First-principles data

| Crystal | Space group | System | Functional | Volume [Å³/atom] | experiment |
|---|---|---|---|---|---|
| GaInAsSb | Pmm2 | - | DFT (PBEsol) | 28.4 | - |
| NiCo2Si6 | P-3m1 | at p = 4 GPa | GFN1-xTB (tight binding) | 13.6 | - |
| Pt2Pd3Ge2Sn3 | P3m1 | - | r2SCAN meta-GGA | 20.1 | - |
| zinc-blende GaN | F-43m | - | PBE+D3(BJ) | 11.9 | GaN (P63mc): volume 11.52 Å³/atom (diffraction) |
| OsLiO3 | R-3c | (0001)-plane biaxial strain: -0.75% | DFT (PBE) | 10.0 | - |
| ordered Hf1.5Zr0.5N | Amm2 | - | r2SCAN meta-GGA | 15.5 | - |
| PbSnAs2 | R3m | - | DFT-LDA | 32.3 | - |
| CuGa | P3m1 | - | DFT (PBE) | 14.6 | - |
| SnLa2 | P63/mmc | - | r2SCAN meta-GGA | 32.2 | - |
| SiGe3 | C2/m | - | DFT (PBE) | 23.0 | - |
| Pb2Y | Cmce | - | DFT (PBEsol) | 28.2 | Pb2Y (Cmcm): volume 27.77 Å³/atom (diffraction) |
| L10 ZnPd | P4/mmm | [001] axis strained uniaxially by -1.6% | PET-MAD-S 1.6 (machine-learned potential) | 13.9 | unstrained ZnPd (P4/mmm): volume 14.06 Å³/atom (diffraction) |